First-principles data

crystal	space group	observed	method	result
demicheleite-(Cl) (BiSCl)	Pnma	volume = 25.79 Å³/atom (diffraction)	HSEsol	mean atomic volume 26 Å3/atom
RaAg<sub>2</sub>GeTe<sub>4</sub>	I222	-	HSE06	calculated smallest direct gap 0.14 eV